TaNbPd6 (P21/m, no. 11), at 4 GPa / GGA-PBEsol / volume: 14.7 Å³/atom
anatase titanium dioxide (I41/amd, no. 141), -2% biaxial strain in the (001) plane / GFN1-xTB (tight binding) / volume: 10.1 Å³/atom; vs observed: unstrained TiO2 (I41/amd): volume 12.01 Å³/atom (diffraction)
NiPtAgCuAl4 (Pmm2, no. 25) / SevenNet-l3i5 (machine-learned potential) / volume: 14.6 Å³/atom
Cr2Fe2PtNi3 (I4mm, no. 107) / r²SCAN (remark: doubtful: it relaxed to a cell whose proportions differ from the given one's by over 8%) / volume: 12.2 Å³/atom
Hf6PtSn (P-3) / PET-MAD-S 1.6 (machine-learned potential) / volume: 20.5 Å³/atom
nitrogen (P21, no. 4), at 1 GPa / PET-MAD-S 1.6+D3(BJ) (machine-learned potential) (remark: doubtful) / volume: 18.0 Å³/atom
ZnMoSe4 (P2/c) / AM05 / volume: 22.3 Å³/atom
SrYAgSe3 (Cmcm, no. 63) / MACE-MPA-0 (machine-learned potential) / volume: 26.0 Å³/atom
Cd3SbCl3 (Pm, no. 6) / PET-OMat-S (machine-learned potential) / volume: 36.8 Å³/atom
Sn5S2SeTe2 (C2/m, no. 12) / MACE-MPA-0 (machine-learned potential) / volume: 28.6 Å³/atom
Ge3Si (C2/m, no. 12), +0.5% uniaxial strain along [100] / Tersoff (force field) / volume: 22.0 Å³/atom
FeCo3Si2 (C2/m), at 7.5 GPa / MACE-MPA-0 (machine-learned potential) (remark: doubtful) / volume: 10.5 Å³/atom